Simulation summary

anatase O₂Ti, uniaxial strain ε = +0.8% along [001]
functional: HSE06
calculated Eg^dir: 4.037 eV
strain energy per atom: 0.214 meV per atom
uniaxial stress (+ tensile, − compressive): 1.039 GPa
measured: unstrained O2Ti (anatase, I41/amd): smallest direct gap 3.5 eV

Ca₂Pd (#139)
functional: GGA-PBEsol
bulk resistivity at room temperature: 10 uOhm cm

CdS₃Te₂Zn₄ (#160), +0.75% (112̄0) biaxial strain
functional: GGA-PBEsol
calculated band gap: 0.2 eV

C₆Si₄TaTi (#156)
functional: GGA-PBEsol
bulk modulus: 205 GPa

OPb₅Sb₂Te (#123)
functional: GGA-PBEsol
enthalpy of formation: -0.2 eV/atom

cubic CNb, uniaxial strain ε = +1.5% along [111]
functional: GGA-PBEsol
near-Fermi-level density of states (DOS, window half-width ≈ 0.2 eV): 0.363 states/eV per atom
mean Fermi speed: 8.077 10⁵ m/s
strain energy per atom: 3.182 meV per atom
uniaxial stress (+ tensile, − compressive): 6.451 GPa

zinc blende GaSb (#216), at a pressure of 1.5 GPa
functional: vdW-DF3-opt2
remark: without LO-TO splitting
maximum zone-center phonon frequency (no LO-TO splitting): 222 1/cm
measured: GaSb (F-43m): highest zone-centre phonon 226 cm⁻¹ (by Raman scattering, on a bulk sample)

InNPb (#129)
functional: r²SCAN
cell volume per atom: 21 Å3/atom